Calculated properties

DFT (PBEsol) predicts that rock salt SnSb (space group Fm-3m, #225) has a V/N of 28.0 Å3/atom. In experiments on it, the volume is 28.79 Å³/atom (diffraction).

rev-vdW-DF2 gives h-BN (space group P63/mmc, #194) (-1.5% biaxial strain in the (0001) plane) a V/N of 8.6 Å3/atom. Measurements on unstrained BN (P63/mmc) find a volume of 9.04 Å³/atom (diffraction).

PET-OMAD-S (machine-learned potential) predicts that hexagonal LiZnSb (space group P63mc) has a V/N of 19.7 Å3/atom.

MACE-MPA-0+D3(BJ) (machine-learned potential) predicts that AlIn2ScO6 (space group P-6m2, #187) has a V/N of 12.1 Å3/atom.

DFT (PBEsol) predicts that TiSi3O8 (space group Fmm2, #42) has a V/N of 19.4 Å3/atom.

SevenNet-0 (machine-learned potential) gives CdB2HfO6 (space group R-3, #148) (at 1.5 GPa) a V/N of 11.0 Å3/atom.

DFT (PBEsol) predicts that In4ZnCdO8 (space group F-43m, #216) (+2% biaxial strain in the (110) plane) has a V/N of 13.5 Å3/atom.

MACE-MPA-0 (machine-learned potential) predicts that AlBiO4 (space group P3221) has a V/N of 16.2 Å3/atom.

TPSS gives alpha-CsPbI3 (space group Pm-3m) a V/N of 52.4 Å3/atom. In the lab, CsPbI3 (Pnma) shows a volume of 47.46 Å³/atom (295 K, diffraction).

DFT (PBEsol) gives Hg2SeTe (space group P-4m2, #115) (remark: doubtful) a V/N of 31.7 Å3/atom.

PBEsol+D3 gives Au2O in the cuprite structure a V/N of 17.2 Å3/atom.

DFT (PBE) predicts that Ti2HfN3 (space group Immm, #71) (-1.2% uniaxial strain along [100]) has a V/N of 10.3 Å3/atom.

optB88-vdW predicts that Pb2SbAsTe5 (space group P3m1) has a V/N of 33.7 Å3/atom.

DFT-LDA gives NbTiSi2 (space group Pmmm, #47) a V/N of 14.6 Å3/atom.

MACE-MPA-0 (machine-learned potential) gives Mo3P (space group I-42m, #121) a V/N of 14.3 Å3/atom. When it is measured, the volume is 14.46 Å³/atom (173 K, diffraction).

rVV10 predicts that SbB5N6 (space group P-6m2, #187) has a V/N of 12.2 Å3/atom.

r²SCAN+D3(BJ) gives AlInPSb (space group R3m, #160) (-1% biaxial strain in the (0001) plane) a V/N of 26.7 Å3/atom.

SevenNet-0 (machine-learned potential) predicts that K2NiF4-type Ca2SiO4 (space group I4/mmm) has a V/N of 10.8 Å3/atom. When Ca2SiO4 (P21/c) is measured, the volume is 12.36 Å³/atom (diffraction).

MACE-MPA-0 (machine-learned potential) predicts that AlNbHfC (space group P63mc, #186) has a V/N of 15.8 Å3/atom.

DFT (PBE) predicts that Sn3PbS8 (space group Cmmm, #65) has a V/N of 25.7 Å3/atom.

MACE-MPA-0 (machine-learned potential) predicts that Al2GaSb3 (space group I-4m2, #119) (-0.5% uniaxial strain along [001]) has a V/N of 29.8 Å3/atom.

DFT (PBE) gives Cu2Mn (space group Pnma, #62) (+4.5% uniaxial strain along [100]) a V/N of 12.7 Å3/atom.

PBE+D3(BJ) gives Bi2Sb4SeTe8 (space group Cm, #8) (+1.5% biaxial strain in the (100) plane) a V/N of 32.1 Å3/atom.

DFT (PBEsol) predicts that NbP (space group I41md, #109) (+2.25% biaxial strain in the (001) plane) has a V/N of 15.9 Å3/atom.